First-principles data

C₉H₃F₂NO₂S in C2/c; rVV10 (remark: without LO-TO splitting); ω_max(Γ): 3175 1/cm
C₅H₄N₂O₂ in P2₁/m; PET-OMAD-S+D3(BJ) (machine-learned potential) (remark: without LO-TO splitting); ω_max(Γ): 3145 1/cm
Cd₂Rh₃Ba in P6/mmm; PBEsol (remark: without LO-TO splitting); ω_max(Γ): 239 1/cm
Sn₂IrLiO₆ in R3; HSE06 (remark: without LO-TO splitting); ω_max(Γ): 692 1/cm
GaPdRhMn in F-43m; PBEsol (remark: without LO-TO splitting); ω_max(Γ): 236 1/cm
C₈H₂Cl₄O₄ in C2/m, fixed C₈H₂Br₄O₄ cell; SevenNet-0+D3(BJ) (machine-learned potential) (remark: without LO-TO splitting); ω_max(Γ): 2306 1/cm
montroydite (mercuric oxide), uniaxial strain ε = -0.75% along [100]; r²SCAN+D3(BJ) (remark: without LO-TO splitting); ω_max(Γ): 578 1/cm
molybdenum phosphide in P6₃/mmc, under biaxial strain of -2% in the (0001) plane; PBEsol (remark: without LO-TO splitting); ω_max(Γ): 472 1/cm [observed: unstrained MoP (P-6m2): highest zone-centre phonon = 409 cm⁻¹ (single crystal, Raman at room temperature)]
AlSbSe2Te in P3m1; rev-vdW-DF2 (remark: without LO-TO splitting); ω_max(Γ): 304 1/cm
AlCd₂Cu₅ in I4/mmm; PBEsol (remark: without LO-TO splitting); ω_max(Γ): 305 1/cm
MnScC₂ in P4/nmm; PBEsol (remark: without LO-TO splitting); ω_max(Γ): 1171 1/cm
Al₂In₂Li₄Se₃S₅ in P1; PET-MAD-S 1.6+D3(BJ) (machine-learned potential) (remark: without LO-TO splitting); ω_max(Γ): 453 1/cm